Calculated properties

DFT (r2SCAN) predicts that the (0001) surface of beta-Ge3N4 [P63/m] (7.7 Å film) has a CBM depth below vacuum of 4.98 eV.
DFT (LDA) gives the (010) surface of Hf1 S3 Sn1 [Pnma] (film thickness 5.5 Å) a CBM depth below vacuum of 4.44 eV.
HSE06@PBE gives a (0001) film of SrCd2P2 (about 15 Å thick (on the ordered crystal's own axes), with Pb for the outermost Cd) a CBM depth below vacuum of 2.96 eV.
DFT-PBEsol predicts that the (100) surface of In3 N6 Sc2 Y1 [C2/m] (film thickness 7.0 Å) has a CBM depth below vacuum of 3.09 eV.
DFT-PBE predicts that the (110) surface of zinc-blende ZnSe [F-43m] (8.0 Å film) has a CBM depth below vacuum of 3.68 eV. Measurements on the (110) surface of ZnSe (F-43m) find an electron affinity of 4.12 eV ((110) face, photoemission ionisation energy minus band gap).
revTPSS predicts that a 2D sheet of Ge1 P6 Si5 (remark: doubtful: the result may have an error that comes from the set-up or the analysis) has a CBM depth below vacuum of 3.95 eV.
DFT-PBE gives a 2D sheet of Ge1 Se2 Sn1 (remark: doubtful) a CBM depth below vacuum of 3.72 eV.
HSE06@PBE predicts that the (100) surface of O4 Si1 Sn1 [Pmn2<sub>1</sub>] (film thickness 5.9 Å) has a CBM depth below vacuum of 5.79 eV.